Sc₂TeS₂ [Immm, #71] / r²SCAN+rVV10 / frequency of the highest phonon mode: 416 cm^-1 / frequency of the highest longitudinal optical (LO) mode at the Γ point: 416 cm^-1 / mean phonon frequency: 196 cm^-1 / Debye temperature θ_D from the average phonon frequency: 377 K / largest phonon band gap: 6 cm^-1 / ZPVE: 36.5 meV/atom
LaCuSb₂ [P4/nmm, #129] / r²SCAN+rVV10 / frequency of the highest phonon mode: 176 cm^-1 / mean phonon frequency: 111 cm^-1 / Debye temperature θ_D from the average phonon frequency: 213 K / largest phonon band gap: 0 cm^-1 / ZPVE: 20.6 meV/atom / heat capacity per unit mass at constant volume and 298 K: 0.218 J/g·K [experimental value: Debye temperature 231 K (with a measured composition of LaCu₀.₉₇Sb₂, from the low-temperature heat capacity, on a single crystal)]
Sr₂Ru₃O₁₀ [P1̄, #2] / r2SCAN meta-GGA (remark: has imaginary modes; may be too low, without LO-TO splitting) / frequency of the highest phonon mode: 834 cm^-1
manganese orthotellurate [R3̄, #148] / r²SCAN+U / frequency of the highest phonon mode: 714 cm^-1 / frequency of the highest longitudinal optical (LO) mode at the Γ point: 711 cm^-1 / mean phonon frequency: 339 cm^-1 / Debye temperature θ_D from the average phonon frequency: 651 K / largest phonon band gap: 94 cm^-1 / ZPVE: 63.1 meV/atom
Hg₄TeSe₃ [Pmn2₁, #31] / r²SCAN+rVV10 (remark: has imaginary modes; may be too low, without LO-TO splitting) / frequency of the highest phonon mode: 178 cm^-1
YScS3 [Pnma] / r2SCAN meta-GGA / frequency of the highest phonon mode: 408 cm^-1 / frequency of the highest longitudinal optical (LO) mode at the Γ point: 408 cm^-1 / mean phonon frequency: 210 cm^-1 / Debye temperature θ_D from the average phonon frequency: 402 K / largest phonon band gap: 0 cm^-1 / ZPVE: 39.0 meV/atom
C4H6FN3Zn [I-42d] / r²SCAN+rVV10 / frequency of the highest phonon mode: 3146 cm^-1 / mean phonon frequency: 1058 cm^-1 / Debye temperature θ_D from the average phonon frequency: 2030 K / largest phonon band gap: 1487 cm^-1 / ZPVE: 196.8 meV/atom / heat capacity per unit mass at constant volume and 298 K: 0.878 J/g·K
silver tetrafluoroaurate [I4/mcm, #140] / r2SCAN meta-GGA / frequency of the highest phonon mode: 600 cm^-1 / frequency of the highest longitudinal optical (LO) mode at the Γ point: 592 cm^-1 / mean phonon frequency: 231 cm^-1 / Debye temperature θ_D from the average phonon frequency: 442 K / largest phonon band gap: 249 cm^-1 / ZPVE: 42.9 meV/atom
Na6MnTe4 [P63mc] / r²SCAN+rVV10 / frequency of the highest phonon mode: 219 cm^-1 / frequency of the highest longitudinal optical (LO) mode at the Γ point: 219 cm^-1 / mean phonon frequency: 117 cm^-1 / Debye temperature θ_D from the average phonon frequency: 225 K / largest phonon band gap: 13 cm^-1 / ZPVE: 21.8 meV/atom
Rb2Hg2PdCl8 [C2/m] / r²SCAN+rVV10 / frequency of the highest phonon mode: 345 cm^-1 / frequency of the highest longitudinal optical (LO) mode at the Γ point: 345 cm^-1 / mean phonon frequency: 136 cm^-1 / Debye temperature θ_D from the average phonon frequency: 261 K / largest phonon band gap: 68 cm^-1 / ZPVE: 25.3 meV/atom
lithium triniobate [P2₁/c, #14] / r2SCAN meta-GGA / frequency of the highest phonon mode: 912 cm^-1 / frequency of the highest longitudinal optical (LO) mode at the Γ point: 910 cm^-1 / mean phonon frequency: 378 cm^-1 / Debye temperature θ_D from the average phonon frequency: 725 K / largest phonon band gap: 82 cm^-1 / ZPVE: 70.3 meV/atom
glaserite-type Na₃Fe(PO₄)₂ / r²SCAN+U / frequency of the highest phonon mode: 1176 cm^-1 / mean phonon frequency: 432 cm^-1 / Debye temperature θ_D from the average phonon frequency: 828 K / largest phonon band gap: 314 cm^-1 / ZPVE: 80.3 meV/atom / heat capacity per unit mass at constant volume and 298 K: 0.782 J/g·K
δ-strontium metasilicate / r2SCAN meta-GGA / frequency of the highest phonon mode: 1088 cm^-1 / frequency of the highest longitudinal optical (LO) mode at the Γ point: 1085 cm^-1 / mean phonon frequency: 436 cm^-1 / Debye temperature θ_D from the average phonon frequency: 836 K / largest phonon band gap: 105 cm^-1 / ZPVE: 81.1 meV/atom
Ta₂RuPtSn₂ [I4̄2d, #122] / r2SCAN meta-GGA / frequency of the highest phonon mode: 268 cm^-1 / frequency of the highest longitudinal optical (LO) mode at the Γ point: 268 cm^-1 / mean phonon frequency: 156 cm^-1 / Debye temperature θ_D from the average phonon frequency: 300 K / largest phonon band gap: 17 cm^-1 / ZPVE: 29.1 meV/atom
ZnCrP₂O₇ [P1̄, #2] / r²SCAN+U / frequency of the highest phonon mode: 1245 cm^-1 / frequency of the highest longitudinal optical (LO) mode at the Γ point: 1245 cm^-1 / mean phonon frequency: 485 cm^-1 / Debye temperature θ_D from the average phonon frequency: 930 K / largest phonon band gap: 189 cm^-1 / ZPVE: 90.2 meV/atom
AgAlSi₃O₈ [P1̄, #2] / r2SCAN meta-GGA / frequency of the highest phonon mode: 1219 cm^-1 / frequency of the highest longitudinal optical (LO) mode at the Γ point: 1219 cm^-1 / mean phonon frequency: 503 cm^-1 / Debye temperature θ_D from the average phonon frequency: 964 K / largest phonon band gap: 161 cm^-1 / ZPVE: 93.5 meV/atom
silicon oxide phosphate [R3̄, #148] / r2SCAN meta-GGA / frequency of the highest phonon mode: 1337 cm^-1 / mean phonon frequency: 586 cm^-1 / Debye temperature θ_D from the average phonon frequency: 1125 K / largest phonon band gap: 204 cm^-1 / ZPVE: 109.1 meV/atom / heat capacity per unit mass at constant volume and 298 K: 0.709 J/g·K
U₂Co₃Ge [P6₃/mmc, #194] / r2SCAN meta-GGA / frequency of the highest phonon mode: 322 cm^-1 / mean phonon frequency: 162 cm^-1 / Debye temperature θ_D from the average phonon frequency: 311 K / largest phonon band gap: 0 cm^-1 / ZPVE: 30.2 meV/atom / heat capacity per unit mass at constant volume and 298 K: 0.195 J/g·K
Y₃InO₆ [R3̄, #148] / r2SCAN meta-GGA / frequency of the highest phonon mode: 635 cm^-1 / frequency of the highest longitudinal optical (LO) mode at the Γ point: 628 cm^-1 / mean phonon frequency: 319 cm^-1 / Debye temperature θ_D from the average phonon frequency: 612 K / largest phonon band gap: 10 cm^-1 / ZPVE: 59.4 meV/atom
spinel CdSc₂S₄ / r2SCAN meta-GGA / frequency of the highest phonon mode: 391 cm^-1 / frequency of the highest longitudinal optical (LO) mode at the Γ point: 389 cm^-1 / mean phonon frequency: 211 cm^-1 / Debye temperature θ_D from the average phonon frequency: 406 K / largest phonon band gap: 0 cm^-1 / ZPVE: 39.3 meV/atom
CmHCl2 [R3m] / r²SCAN+rVV10 / frequency of the highest phonon mode: 1299 cm^-1 / frequency of the highest longitudinal optical (LO) mode at the Γ point: 1299 cm^-1 / mean phonon frequency: 388 cm^-1 / Debye temperature θ_D from the average phonon frequency: 744 K / largest phonon band gap: 558 cm^-1 / ZPVE: 72.1 meV/atom
magnesium niobate [P2₁/c, #14] / r2SCAN meta-GGA / frequency of the highest phonon mode: 876 cm^-1 / frequency of the highest longitudinal optical (LO) mode at the Γ point: 876 cm^-1 / mean phonon frequency: 392 cm^-1 / Debye temperature θ_D from the average phonon frequency: 751 K / largest phonon band gap: 33 cm^-1 / ZPVE: 72.8 meV/atom
Ag2SnSeS2 [Cmc21] / r²SCAN+rVV10 / frequency of the highest phonon mode: 381 cm^-1 / frequency of the highest longitudinal optical (LO) mode at the Γ point: 381 cm^-1 / mean phonon frequency: 149 cm^-1 / Debye temperature θ_D from the average phonon frequency: 287 K / largest phonon band gap: 91 cm^-1 / ZPVE: 27.8 meV/atom
AgZnGaTe₃ [Cm, #8] / r²SCAN+rVV10 / frequency of the highest phonon mode: 232 cm^-1 / frequency of the highest longitudinal optical (LO) mode at the Γ point: 232 cm^-1 / mean phonon frequency: 120 cm^-1 / Debye temperature θ_D from the average phonon frequency: 230 K / largest phonon band gap: 17 cm^-1 / ZPVE: 22.3 meV/atom